Calculated properties

According to HSE06, orthorhombic MgCrMn2B4 [#47] has a calculated band gap of 0.00 eV.

At the HSE06 level, Ga4Al3P6As [R3m] (-1% biaxial strain in the (10-10) plane) shows a calculated band gap of 1.97 eV.

In experiments on unstrained Ag3Sn (Pmmn), the band gap is 0 eV (a metal, no gap). According to HISS, ε-Ag3Sn (+1% biaxial strain in the (100) plane) has a calculated band gap of 0.00 eV.

According to evGW0@r2SCAN, monoclinic Zn5SeTe4 [#8] has a calculated band gap of 2.45 eV.

At the r2SCAN level, tetragonal Ta4Pt5 [#139] (on the lattice of Ta4Co5) shows a calculated band gap of 0.00 eV.

According to DD-RSH-CAM, cubic CSe2 [#205] (at 3 GPa) has a calculated band gap of 3.37 eV.

At the PBEsol level, NbOF2 [P4/mmm] shows a calculated band gap of 0.00 eV.

At the HSE06 level, monoclinic Ba2MnP2O8 [#12] (+1.6% biaxial strain in the (001) plane) shows a calculated band gap of 3.66 eV.

According to LDA, NpAsTe [P4/nmm] has a calculated band gap of 0.00 eV.

Experiment gives PbHfO3 (perovskite, Pbam) a band gap of 3.4 eV (optical measurement). According to HSE06, cubic PbHfO3 [Pm-3m] has a calculated band gap of 3.48 eV.

According to HSE06, rhombohedral KYIn2Cl6 [#146] (+4.5% shear strain between [1-100] and [0001]) has a calculated band gap of 4.66 eV.

According to HSE12s, hexagonal MoCo3B2 [#191] (on the lattice of NbCo3B2) has a calculated band gap of 0.00 eV.

According to r2SCAN, tetragonal Na2HF [#123] has a calculated band gap of 4.36 eV.

According to r2SCAN, Zr3Si5C8 [P3m1] has a calculated band gap of 0.27 eV.

At the PBEsol level, α-NaHg (at 3 GPa) shows a calculated band gap of 0.00 eV.

According to HISS+SOC, C4H8N2O2S [P-1] has a calculated band gap of 3.92 eV.

At the DD-RSH-CAM level, monoclinic Sc4TeSe5 [#5] (+3.6% uniaxial strain along [100]) shows a calculated band gap of 1.82 eV.

At the HSEsol level, monoclinic Co2NiCu2Al5 [#8] shows a calculated band gap of 0.00 eV.

According to r2SCANh, MoPt2Se5Te [Cm] has a calculated band gap of 0.52 eV.

At the r2SCAN level, monoclinic Ag2In2Te3Se [#7] shows a calculated band gap of 0.63 eV.

According to r2SCAN, trigonal Hf3ZrIn2C2 [#164] has a calculated band gap of 0.00 eV.

According to PBE0, trigonal LaOsSbO6 [#149] has a calculated band gap of 1.09 eV.

At the LC-ωPBE level, monoclinic PbTiAs2O8 [#12] (+3% biaxial strain in the (010) plane) shows a calculated band gap of 9.54 eV.

According to B3PW91, Zn2Cd2SSe3 [P-421m] has a calculated band gap of 2.23 eV.